First-principles data

1. Al2YBN4 [Cm], at a pressure of 6 GPa: HSE06@PBE calculated E_g^dir 3.304 eV
2. ZrPt2S5Se [P3m1], same cell size and shape as Hf2ZrS5Se: LAK (remark: doubtful: the gap is so narrow that the bands may be crossed or inverted) calculated E_g^dir 0.823 eV
3. Au3AsS3 [R3c]: PBE0 calculated E_g^dir 2.957 eV
4. ordered Hf0.25Zr0.25Ti0.5O2 [C222]: PBE0 calculated E_g^dir 4.464 eV
5. Al4SbAs3 [P-43m], +2.25% biaxial strain in the (001) plane: WC calculated E_g^dir 0.513 eV
6. ordered CdSe0.5Te0.5 [P-4m2]: HSE06@PBE calculated E_g^dir 1.237 eV
7. HgMg2SeTe2 [P3m1], same cell size and shape as Cd2HgSeTe2: DFT-PBEsol calculated E_g^dir 0.542 eV
8. ZnTe [F-43m], +1.6% biaxial strain in the (001) plane: DFT (LDA) calculated E_g^dir 0.945 eV [lab value: unstrained ZnTe (F-43m): band gap 2.3 eV (300 K)]
9. Zr2GeSiO8 [I-4]: DFT-PBEsol calculated E_g^dir 4.252 eV
10. PtSnZr2S8, 2D sheet: DFT (LDA) calculated E_g^dir 0.949 eV
11. half-Heusler PtHfGe: DFT-PBE calculated E_g^dir 1.085 eV
12. Ti2N2O [Cmc2_1], uniaxial strain ∥ [100]: +1%: DFT-PBEsol calculated E_g^dir 2.179 eV
13. MgCaNH [I-4m2]: HSE06@PBE calculated E_g^dir 3.067 eV
14. InGa2AlO6 [R3]: HSE06@PBE calculated E_g^dir 4.154 eV
15. ordered Hf0.5Zr0.5O2 [P-4m2], (001) biaxial strain, ε = +2.4%: SCAN calculated E_g^dir 4.382 eV
16. InAlO3 [R-3c]: PBE0 calculated E_g^dir 4.506 eV
17. PtPdSe2S2 [P21/c], +1.6% biaxial strain in the (001) plane: DFT-r2SCAN calculated E_g^dir 0.959 eV
18. ordered PbHf0.5Ti0.5O3 [R3m]: DFT-HSE06 calculated E_g^dir 3.896 eV
19. trigermanium tetranitride (Ge3N4) [I-43d], uniaxial strain ∥ [110]: -1.2%: DFT-PBEsol calculated E_g^dir 1.942 eV
20. ordered Ge0.25Si0.75O2 [Immm], at a pressure of 2 GPa: PBE0@PBE calculated E_g^dir 6.757 eV
21. strontium aluminum niobate (Sr2AlNbO6) [P4/mmm], same cell size and shape as Sr2RuNbO6: DFT-PBEsol calculated E_g^dir 2.523 eV
22. ordered W0.25Mo0.75Se2 [Pmm2], [100]–[010] shear strain: +2.4%: optB86b-vdW calculated E_g^dir 1.046 eV
23. zinc blende aluminium nitride: DFT-HSE06 calculated E_g^dir 5.545 eV [lab value: AlN (F-43m): smallest direct gap 5.93 eV (film, spectroscopic ellipsometry)]
24. perovskite potassium metatantalate, (001) biaxial strain, ε = -3%: PBE0 calculated E_g^dir 4.965 eV [lab value: unstrained KTaO3 (Pm-3m): smallest direct gap 4.15 eV (295 K, spectroscopic ellipsometry)]
25. rock salt gallium mononitride, (001) biaxial strain, ε = -1.5%: HSE06@PBE calculated E_g^dir 3.416 eV [lab value: unstrained GaN (wurtzite, P63mc): band gap 3.42 eV (300 K)]
26. Al2SiO5 [Pnnm], +3% uniaxial strain along [001]: HSE06@PBE calculated E_g^dir 6.618 eV [lab value: unstrained Al2SiO5 (andalusite, Pnnm): band gap 9.2 eV (300 K, normal-incidence specular reflectance)]
27. GeO2 [Pccn]: DFT-PBEsol calculated E_g^dir 2.979 eV [lab value: GeO2 (rutile, P42/mnm): band gap 4.68 eV]
28. RbNaHI [P4mm], -1% uniaxial strain along [001]: DFT-PBEsol calculated E_g^dir 3.463 eV
29. ordered In0.25Ga0.5Al0.25Sb [R3m], uniaxial strain ∥ [0001]: +3%: DFT-HSE06 calculated E_g^dir 0.375 eV
30. Sn3S2Se4 [R3], at a pressure of 1 GPa: GW (G0W0 from PBE) calculated E_g^dir 1.290 eV
31. w-boron nitride [P6_3mc]: DFT-PBE calculated E_g^dir 8.240 eV [lab value: BN (hexagonal (h-BN), P63/mmc): smallest direct gap 6.4 eV (film, 300 K, photocurrent spectroscopy)]
32. MoSeTe [P6_3mc]: TPSS calculated E_g^dir 1.246 eV